DFT results

Within GGA-PBE, Ni-site Al in BaNiS2 in P4/nmm (dopant: Al, 25%) is found to have a density of states within about 0.4 eV of the Fermi level of 0.459 states/eV per atom, a spin polarisation near the Fermi level of -23.40 %, a net spin moment of the cell of 2.185 μB and a largest spin moment on one atom of 0.707 μB.

CoNiGeSi in Pmn21 was studied in GGA-PBE, where its formation energy equals -0.39 eV per atom.

Si-site Bi in carborundum (SiC) in I-4m2 ((001)-oriented, in-plane biaxial strain of +0.5%, 1 of 16 sites doped) was studied in GGA-PBE, where its lattice constant a equals 3.112 Å, its lattice constant c equals 4.466 Å, its mean distance from the doped site to its 4 nearest neighbours equals 2.172 Å and its change in volume per atom equals 2.325 %.

Mn-site Fe in rutile manganous fluoride in P42/mnm (substituted fraction x = 1/8) was studied in r²SCAN, where its net spin moment of the cell equals 1 μB and its largest spin moment on one atom equals 4.603 μB.

Within GGA-PBEsol, Ti2CuAl in Pmmm is found to have a lattice constant a of 2.880 Å, a lattice constant b of 3.872 Å and a lattice constant c of 5.272 Å.

Cu2GaBSe4 in I-4 was studied in LDA, where its mean electron effective mass equals 0.11 electron masses.

Within PBE+D3(BJ), cubic boron monoarsenide is found to have a calculated smallest direct gap of 3.293 eV. Experimentally, BAs (F-43m) has a smallest direct gap of 4.12 eV (zinc blende, 300 K, spectroscopic ellipsometry).

Si substituting for P (next to 1 Ga and 3 In) in InGaAlP3 in P3m1 (1 in 12) was studied in GGA-PBE (remark: doubtful: the moment doesn't fit the electron count, so bands are partly filled on this k-mesh), where its net spin moment of the cell equals 0.556 μB and its largest spin moment on one atom equals 0.094 μB.

Within LDA, Ni2AuInBi in P3m1 (remark: doubtful: it includes the strain energy of another functional's geometry) is found to have a formation energy of 0.01 eV per atom.

Within GGA-PBEsol, Cd3SeTe2(100) in Imm2 (film 9.0 angstroms in thickness) is found to have an ionization potential of 5.41 eV.

Al2GaP2As(11-20) in P3m1 (film 7.8 angstroms in thickness) was studied in GGA-PBEsol, where its surface energy equals 0.87 J/m².

The (10-10) facet of zincite (zinc monoxide) (film 5.6 angstroms in thickness) was studied in HSE06@PBE, where its calculated band gap equals 3.00 eV. Measurements on bulk ZnO (P63mc) find a band gap of 3.35 eV (300 K).

matlockite-type SrFBr(100) in P4/nmm (film 6.3 angstroms in thickness) was studied in PBE0@PBE, where its ionization potential equals 6.68 eV.

Within MACE-MPA-0 (machine-learned potential), the (010) facet of indium monoantimonide (InSb) in Pmmn (film 14.6 angstroms in thickness) is found to have a surface energy of 0.27 J/m².

TaZrCN(110) in P4/mmm (film 9.0 angstroms in thickness) was studied in GGA-PBE, where its work function equals 2.83 eV.

An ultrathin sheet of β-gallium monoselenide in P63/mmc (layer count 3) was studied in MACE-MPA-0+D3(BJ) (machine-learned potential), where its cleavage energy equals 0.34 J/m².